Simulation summary

We ran PBE+D3(BJ) on selenium (Se) (C2/m) (pressurized to 4.5 GPa) and found that its volume per atom is 20.7 Å³/atom. Experiment gives Se (P21/c) at ambient pressure a volume of 29.25 Å³/atom (150 K, diffraction).
When GdFe10Si2 (Immm) is calculated with PBE+U, the volume per atom is 12.7 Å³/atom.
When cesium lead trichloride (CsPbCl3) (Pnma) is calculated with PET-OMAD-S+D3(BJ) (machine-learned potential), the volume per atom is 30.6 Å³/atom. As measured, CsPbCl3 (Pm-3m) has a volume of 35.22 Å³/atom (diffraction).
We ran MACE-MPA-0 (machine-learned potential) on Sn2Ge3Si3 (P3m1) and found that its volume per atom is 25.0 Å³/atom.
When CoRuCu4 (P4/mmm) is calculated with SevenNet-0 (machine-learned potential) (remark: doubtful: it relaxed to a cell whose proportions differ from the given one's by over 8%), the volume per atom is 14.7 Å³/atom.
We ran PET-OMat-S (machine-learned potential) on Ti4AlGeC2 (P-6m2) (under biaxial strain of -1.2% in the (0001) plane) and found that its volume per atom is 13.5 Å³/atom.
When InAl2N3 (Cc) (under biaxial strain of -0.75% in the (010) plane) is calculated with PET-MAD-S 1.6 (machine-learned potential), the volume per atom is 11.8 Å³/atom.
We ran r²SCAN on Pt4In5Ga3 (P-43m) and found that its volume per atom is 20.3 Å³/atom.